Calculated properties

formula & space group & case & measured & theory & remark & result \\
\hline
monoclinic SnGe3Te4 & C2/m & +0.8% uniaxial strain along [001] & - & PBEsol & - & mean atomic volume 27 Å³ per atom \\
tetragonal FeNi3 & P4/mmm & - & FeNi3 (Cu3Au type, Pm-3m): saturation moment per atom = 1.2 μB (0 K, ordered state) & vdW-DF2 & - & total magnetic moment per atom 1.1 μB/atom \\
tetragonal La2Ag2Hf3O10 & I4/mmm & - & - & MACE-MPA-0+D3(BJ) (machine-learned potential) & - & mean atomic volume 14 Å³ per atom \\
K2CoMnF8 & P21/c & - & - & PBE+U & - & lattice parameter along the a axis 5.870 angstrom; lattice constant b 7.732 angstrom; c-axis lattice parameter 7.739 angstrom; conventional unit-cell parameter β 90.00 ° \\
hexagonal ScFeGe & P-62m & +1% biaxial strain in the (10-10) plane & - & PET-OMat-S (machine-learned potential) & - & energy relative to the unstrained structure 1.721 meV atom⁻¹; average in-plane stress (σxx + σyy)/2 (tensile > 0) 1.733 GPa \\
tetragonal PbSrHf2O6 & P4/mmm & - & - & r²SCAN & - & theoretical minimum direct band gap 3.677 eV \\
Ti3Nb3Al2C4 & P-3m1 & - & - & r²SCAN & - & lattice parameter along the a axis 3.097 angstrom; c-axis lattice parameter 18.91 angstrom; theoretical density 5.543 g/cc; average nearest-neighbor distance 2.268 angstrom; shortest Al–X distance (X in the first shell) 2.884 angstrom; distance from aluminum to the furthest atom in its first coordination sphere 3.097 angstrom \\
monoclinic Nb4VC2N3 & Cm & - & - & PET-OMat-S (machine-learned potential) & without LO-TO splitting & highest-frequency Γ mode without LO–TO splitting 648 1/cm \\
LaYCr2O6 & R3 & - & - & r2SCAN+rVV10 & - & harmonic average of the effective mass of holes over crystal directions 4.029 m₀; max. atomic spin moment ms 2.761 μ_B \\
trigonal Pb2Si6CGe7 & P3m1 & at 1 GPa & - & PBEsol & - & volumetric strain -1.369 % \\
tetragonal RuO2 & P42/mnm & at 1.5 GPa & RuO2 (P42/mnm): plasma energy = 3.16 eV (in the basal plane, for light polarised along a, at 10 K and at room temperature, from optical reflectivity, on a single crystal); RuO2 (P42/mnm) at ambient pressure: plasma energy = 5.22 eV (Drude term of Drude-Lorentz fit, bulk) & PBE & - & average DOS within approximately ±0.2 eV of the Fermi level 0.590 states/eV per atom; polarization-averaged intraband plasma energy 3.493 eV; in-plane Drude plasma frequency 3.484 eV; intraband plasma energy for polarisation parallel to the c axis 3.511 eV; bulk resistivity × MFP, directional mean 12.14 10⁻¹⁶ Ω m²; ρλ perpendicular to the c-axis 12.46 10⁻¹⁶ Ω m² \\
tetragonal Ce2ZrO6 & I4/mmm & - & - & PBE & without LO-TO splitting & highest-frequency Γ mode without LO–TO splitting 595 1/cm \\
orthorhombic AlBN2 & Pmm2 & - & - & r2SCAN+D3(BJ) & - & conduction-band effective mass 0.47 m₀ \\
InAlS3 & R3c & - & - & PBE0@PBE & - & theoretical bandgap energy 3.0 eV \\
orthorhombic Ti2NiSi6 & Immm & - & - & MACE-MPA-0 (machine-learned potential) & - & ΔHf -0.3 eV atom⁻¹ \\
hcp Pd & P63/mmc & - & - & PW91 & without LO-TO splitting & highest-frequency Γ mode without LO–TO splitting 214 1/cm \\